Task: estimate the TASK result for Al3BP4 [Amm2].
Answer: calculated E_gap 1.65 eV

Q: What does HSE06+D3(BJ) give for InSbS3 [C2/m] (-0.5% equibiaxial strain in (100))?
A: The calculated E_gap is 1.63 eV.

Q: What does PBEsol give for ordered La2Se2.5S0.5 [P-1]?
A: The calculated E_gap is 1.50 eV.

Q: What does HSE06 give for W2Sn2SSe7 [P3m1]?
A: The calculated E_gap is 0.00 eV.

Task: estimate the HSE06 result for B4P2AsSb [Pmm2] (pressurized to 20 GPa).
Answer: calculated E_gap 1.21 eV

When MgCd3 (DO_19, P63/mmc) is measured, the band gap is 0 eV (a metal, no gap).
Q: What does HSE06 give for MgCd3 [Pm-3m]?
A: The calculated E_gap is 0.00 eV.

Task: estimate the LDA result for PdAuZn [Cm] (-2.25% equibiaxial strain in (001)).
Answer: calculated E_gap 0.00 eV

When WS2 (P63/mmc) is measured, the band gap is 1.38 eV.
Q: What does DD-RSH-CAM give for 2H-tungsten disulfide [P6_3/mmc]?
A: The calculated E_gap is 1.56 eV.

Task: estimate the LDA result for MgHf2In [C2/m].
Answer: calculated E_gap 0.00 eV

When TiO2 (rutile, P42/mnm) at ambient pressure is measured, the band gap is 3.05 eV (crystalline).
Task: estimate the MS-PBEl result for rutile (titanium dioxide) (pressurized to 2.5 GPa).
Answer: calculated E_gap 2.19 eV

As measured, unstrained NbRh (L1_0, P4/mmm) has a band gap of 0 eV (a metal, no gap).
Task: estimate the PBEsol result for NbRh [P4/mmm] (+3.6% shear strain between [100] and [001]).
Answer: calculated E_gap 0.00 eV

Task: estimate the PBEsol result for Ca2Au2PSb [P3m1] (pressurized to 2 GPa).
Answer: calculated E_gap 0.00 eV

Task: estimate the HSE06 result for MgBe5S2Te4 [P3m1] (uniaxially strained by +3% along [0001], zero transverse strain).
Answer: calculated E_gap 1.37 eV

Task: estimate the r2SCAN+SOC result for ScTiZr6Cu4 [I4mm] ((001) biaxial strain, ε_∥ = +2.4%, ε_⊥ = 0).
Answer: calculated E_gap 0.00 eV

As measured, MgSe (zinc blende, F-43m) has a band gap of 4.05 eV (300 K).
Q: What does WC give for NiAs-type MgSe [P63/mmc]?
A: The calculated E_gap is 2.36 eV.

Q: What does HSE06 give for Rb2ZrClI3Br2 [Cm] (+3% uniaxial strain along [001])?
A: The calculated E_gap is 2.95 eV.